First-principles data

perovskite URbO3 by PBEsol → unit cell dimension a 4.311 Å, mass density 7.702 g cm⁻³, mean distance to the closest neighbouring atom 2.334 Å, average distance d_avg from Rb to the 12 nearest atoms 3.048 Å [experiment: a = 4.323 Å (cubic perovskite)]
triclinic InPS2Se2 (P1) by r²SCAN → unit cell dimension a 5.818 Å, b-axis lattice constant 5.999 Å, lattice constant c 6.233 Å
trigonal Ta2Hf2CN3 (P-3m1), molybdenum on the tantalum site, substituted fraction x = 1/8 by r²SCAN → unit cell dimension a 3.069 Å, lattice constant c 10.93 Å, average distance from the dopant site to its 6 nearest neighbors 2.226 Å, relative change in mean atomic volume -0.438 %
La2PtCu3Al4 (C222) by r²SCAN → unit cell dimension a 6.026 Å, b-axis lattice constant 6.064 Å, lattice constant c 10.33 Å
tetragonal In2CuAgS4 (I-42m) by r²SCAN → unit cell dimension a 5.682 Å, lattice constant c 11.29 Å, mass density 4.822 g cm⁻³, mean distance to the closest neighbouring atom 2.379 Å, shortest interatomic distance d_min 2.299 Å
cubic plutonium bismuthide (PuBi) (Fm-3m) by PBEsol (remark: not the ground state) → unit cell dimension a 6.303 Å, mass density 12.02 g cm⁻³, mean distance to the closest neighbouring atom 3.152 Å, average distance d_avg from Bi to the 6 nearest atoms 3.152 Å [experiment: a = 6.35 Å (NaCl type, X-ray diffraction), density 11.62 g/cm³ (fcc)]
L21 AlCo2Zr by PBEsol → unit cell dimension a 5.995 Å [experiment: a = 6.082 Å (L21 Heusler, polycrystal, X-ray Debye-Scherrer)]
Co3Al3Si (R-3m), Ga substituting for Si, 1 in 4 by PBEsol → unit cell dimension a 7.841 Å, lattice constant c 4.901 Å, average distance from the dopant site to its 6 nearest neighbors 2.464 Å, relative change in mean atomic volume 0.826 %
orthorhombic ZnLa2Ca (Immm) by PBEsol → unit cell dimension a 3.600 Å, b-axis lattice constant 5.395 Å, lattice constant c 12.26 Å
monoclinic Sc4NS (C2/m), carbon on the sulfur site, substituted fraction x = 1/6 by r²SCAN → unit cell dimension a 10.98 Å, b-axis lattice constant 3.368 Å, lattice constant c 5.966 Å, average distance from the dopant site to its 6 nearest neighbors 2.295 Å, relative change in mean atomic volume -1.559 %
trigonal ordered Hf0.75Zr0.25S1.25Se0.75 (P3m1), vanadium on the hafnium site (site 2 of 3), substituted fraction x = 1/9 by r²SCAN+D3(BJ) → unit cell dimension a 3.657 Å, lattice constant c 23.86 Å, average distance from the dopant site to its 6 nearest neighbors 2.451 Å, relative change in mean atomic volume -1.849 %
orthorhombic HgMg2S3 (Fdd2) by r²SCAN → unit cell dimension a 8.117 Å, b-axis lattice constant 24.35 Å, lattice constant c 11.51 Å
cubic CdNi4Sc (F-43m) by r²SCAN → unit cell dimension a 6.818 Å
orthorhombic aluminium oxide (Al2O3) (Pbcn), selenium on the oxygen site (site 1 of 2), substituted fraction x = 1/24 by HSE06 → unit cell dimension a 7.070 Å, b-axis lattice constant 4.862 Å, lattice constant c 5.128 Å, average distance from the dopant site to its 4 nearest neighbors 2.233 Å, relative change in mean atomic volume 6.529 %
orthorhombic PdNbSi (Pnma) by r²SCAN → unit cell dimension a 6.461 Å, b-axis lattice constant 3.753 Å, lattice constant c 7.454 Å [experiment: a = 6.43, b = 3.767, c = 7.444 Å (Guinier powder X-ray diffraction, on the paper's own axes)]
monoclinic ordered Cd0.75Zn0.25S0.5Te0.5 (Pm) by r²SCAN → unit cell dimension a 6.103 Å, b-axis lattice constant 4.318 Å, lattice constant c 8.602 Å
Ta3Cu (Pm-3n) by r²SCAN → unit cell dimension a 5.098 Å
monoclinic TaSnO3 (C2), arsenic on the oxygen site (site 3 of 3), 5.56% As-doped by r²SCAN → unit cell dimension a 5.475 Å, b-axis lattice constant 9.377 Å, lattice constant c 7.083 Å, average distance from the dopant site to its 2 nearest neighbors 2.744 Å, relative change in mean atomic volume 6.944 %
tetragonal Ir3Ru (P4/mmm), palladium on the iridium site (next to 8 Ir and 4 Ru), substituted fraction x = 1/24 by r²SCAN → unit cell dimension a 2.706 Å, lattice constant c 7.669 Å, average distance from the dopant site to its 12 nearest neighbors 2.729 Å, relative change in mean atomic volume 0.123 %
cubic triiron aluminide (Fe3Al) (Fm-3m), silver on the aluminum site, 25% Ag-doped by PBEsol → unit cell dimension a 5.715 Å, average distance from the dopant site to its 8 nearest neighbors 2.536 Å, relative change in mean atomic volume 2.846 %
cubic RhRuNbSc (F-43m) by r²SCAN → unit cell dimension a 6.359 Å, mass density 8.831 g cm⁻³, mean distance to the closest neighbouring atom 2.753 Å, shortest interatomic distance d_min 2.753 Å
monoclinic Hf5C3Si2 (C2/m) by r²SCAN → unit cell dimension a 5.683 Å, b-axis lattice constant 3.281 Å, lattice constant c 16.04 Å
tetragonal Al3Rh2Ir (P4/mmm) by r²SCAN → unit cell dimension a 2.981 Å, lattice constant c 8.956 Å
rock-salt uranium monoarsenide, zirconium on the uranium site, substituted fraction x = 1/16 by PBEsol → unit cell dimension a 5.667 Å, average distance from the dopant site to its 6 nearest neighbors 2.780 Å, relative change in mean atomic volume -1.049 %